DFT results

We ran r2SCAN+D3(BJ) on Mn substituting for In (site 2 of 2) in In2Te5 in P1 (1 in 8) and found that its lattice constant a is 4.333 angstrom, its b-axis length is 8.488 angstrom, its c lattice constant is 13.66 angstrom, its average distance from the impurity site to the 4 nearest atoms is 2.757 angstrom and its volume change per atom is -1.236 %.
We ran HSE on Rb2AgTaS4 in Fddd and found that its lattice constant a is 6.004 angstrom, its b-axis length is 13.90 angstrom, its c lattice constant is 23.92 angstrom, its mass density is 3.913 g cm⁻³, its average nearest-neighbor distance is 2.624 angstrom and its shortest nearest-neighbor distance is 2.284 angstrom. Experimentally, it has a = 5.953, b = 13.56, c = 23.5 Å (diffraction, on the paper's own axes).
We ran r²SCAN on MgCd₂S₂Te in P3m1 and found that its lattice constant a is 4.263 angstrom and its c lattice constant is 10.54 angstrom.
We ran r²SCAN on CrCo₂Ga in P4/mmm and found that its lattice constant a is 2.582 angstrom and its c lattice constant is 6.637 angstrom.
When Hg₂Zn₄S₃Se₃ in P1 is calculated with r²SCAN, the lattice constant a is 3.991 angstrom, the b-axis length is 6.613 angstrom and the c lattice constant is 10.69 angstrom.
We ran r²SCAN on Sc₃Zn₄Si₂ in P31m and found that its lattice constant a is 6.465 angstrom and its c lattice constant is 4.080 angstrom.
We ran r²SCAN on MgZr₂In in P4/mmm and found that its lattice constant a is 4.420 angstrom, its c lattice constant is 4.469 angstrom, its mass density is 6.115 g cm⁻³, its average nearest-neighbor distance is 3.126 angstrom and its average distance between Zr and its 12 nearest neighbours is 3.137 angstrom.
When Co₄AgSe₈ in F4̄3m is calculated with r²SCAN, the lattice constant a is 10.07 angstrom, the mass density is 6.338 g cm⁻³, the average nearest-neighbor distance is 2.381 angstrom and the shortest nearest-neighbor distance is 2.365 angstrom.
When Cu₄Zn₂Sn₂SeS₃Te₄ in Cm is calculated with r²SCAN, the lattice constant a is 11.60 angstrom, the b-axis length is 8.284 angstrom, the c lattice constant is 8.145 angstrom, the mass density is 5.549 g cm⁻³, the average nearest-neighbor distance is 2.416 angstrom and the interaxial angle β in the conventional cell is 90.03 deg.
When a substitutional Mn impurity at the Ir site (MnIr) in Mg₆IrBi₂ in P31m (1-in-6 replacement) is calculated with r²SCAN, the lattice constant a is 8.039 angstrom, the c lattice constant is 3.691 angstrom, the average distance from the impurity site to the 9 nearest atoms is 2.839 angstrom and the volume change per atom is 0.479 %.
When RbAlO₂ in I4̄2d is calculated with HSE, the lattice constant a is 5.605 angstrom, the c lattice constant is 7.910 angstrom, the mass density is 3.861 g cm⁻³, the average nearest-neighbor distance is 2.059 angstrom and the shortest nearest-neighbor distance is 1.757 angstrom.
When Au₄Ag₅InSn₂ in P3m1 is calculated with r²SCAN, the lattice constant a is 3.071 angstrom and the c lattice constant is 28.37 angstrom.
We ran r²SCAN on a substitutional Au impurity at the Hf site (AuHf) in Th3P4-type Hf₃N₄ (1-in-12 replacement) and found that its lattice constant a is 6.744 angstrom, its average distance from the impurity site to the 8 nearest atoms is 2.429 angstrom and its volume change per atom is 1.663 %.
When Y₅SbBi₄ in Immm is calculated with r²SCAN, the lattice constant a is 4.455 angstrom, the b-axis length is 6.300 angstrom and the c lattice constant is 22.27 angstrom.
When 1T-SiTe₂ is calculated with r2SCAN+D3(BJ), the lattice constant a is 3.780 angstrom and the c lattice constant is 6.735 angstrom.
We ran HSE on a substitutional Se impurity at the S site (SeS) in AgCNS in Pnnm (dopant: Se, 6.25%) and found that its lattice constant a is 7.223 angstrom, its b-axis length is 11.49 angstrom, its c lattice constant is 4.282 angstrom, its d_avg (doped site to nearest atom) is 1.815 angstrom and its volume change per atom is 0.643 %.
We ran GGA-PBEsol on Lu substituting for V in AlB2-type VB2 in P6/mmm (1 in 8) and found that its lattice constant a is 3.006 angstrom, its c lattice constant is 3.071 angstrom, its average distance from the impurity site to the 12 nearest atoms is 2.368 angstrom and its volume change per atom is 4.508 %.
We ran r²SCAN on a substitutional Li impurity at the Hg site (LiHg) in Rb₂HgO₂ in I4/mmm (1-in-9 replacement) and found that its lattice constant a is 4.123 angstrom, its c lattice constant is 14.21 angstrom, its average distance from the impurity site to the 2 nearest atoms is 1.789 angstrom and its volume change per atom is -0.829 %.
When a substitutional Li impurity at the Co site (LiCo) in delafossite PtCoO₂ (1-in-7 replacement) is calculated with r²SCAN, the lattice constant a is 2.805 angstrom, the c lattice constant is 17.85 angstrom, the average distance from the impurity site to the 6 nearest atoms is 1.947 angstrom and the volume change per atom is -0.881 %.
We ran r²SCAN on a substitutional Zn impurity at the In site (ZnIn) in InAu₂Sb in Pm (1-in-8 replacement) and found that its lattice constant a is 4.112 angstrom, its b-axis length is 3.929 angstrom, its c lattice constant is 5.582 angstrom, its average distance from the impurity site to the 6 nearest atoms is 2.732 angstrom and its volume change per atom is -0.908 %.
When a substitutional Ag impurity at the Ni site (AgNi) (site 2 of 2) in Co₃Ni₄ in I4/mmm (dopant: Ag, 5%) is calculated with r²SCAN, the lattice constant a is 2.474 angstrom, the c lattice constant is 24.70 angstrom, the average distance from the impurity site to the 12 nearest atoms is 2.565 angstrom and the volume change per atom is 1.853 %.
When V substituting for Sn in Cd2SnSe4 in I-4 (1 in 5) is calculated with r²SCAN, the lattice constant a is 5.846 angstrom, the c lattice constant is 11.77 angstrom, the average distance from the impurity site to the 4 nearest atoms is 2.352 angstrom and the volume change per atom is -1.041 %.
We ran r²SCAN on a substitutional Ni impurity at the Au site (NiAu) (8-fold site) in CaAu₅ in P6/mmm (1-in-30 replacement) and found that its lattice constant a is 5.542 angstrom, its c lattice constant is 4.605 angstrom, its average distance from the impurity site to the 8 nearest atoms is 2.644 angstrom and its volume change per atom is -1.384 %.
When a substitutional Te impurity at the In site (TeIn) in InS in Pnnm (1-in-16 replacement) is calculated with r²SCAN, the lattice constant a is 4.614 angstrom, the b-axis length is 10.72 angstrom, the c lattice constant is 4.057 angstrom, the average distance from the impurity site to the 4 nearest atoms is 2.830 angstrom and the volume change per atom is 0.992 %.